formula & space group & system & theory & remark & result & lab value \\
\hline
tetraindium tritelluride & Pnnm, No. 58 & - & HSE06 & - & theoretical direct band gap 0.519 eV & band gap = 0.46 eV \\
TaNbGe & I4/mmm, No. 139 & - & r2SCAN-L & doubtful: it includes the strain energy of another functional's geometry & E_f -0.30 eV per atom & - \\
InSb & P-6m2 & on the lattice of InBi & r²SCAN & - & DOS near E_F (about ±0.2 eV) 0.534 states/eV per atom; mean magnitude of the group velocity on the Fermi surface 9.608 10⁵ m/s & - \\
FeZr₄N₂ & Cmcm, No. 63 & NSP calculation & PBEsol & - & unit cell dimension a 3.243 Å; lattice parameter b 10.90 Å; c-axis length 11.55 Å; calculated density 7.301 g cm⁻³; mean distance to the closest neighbouring atom 2.293 Å & - \\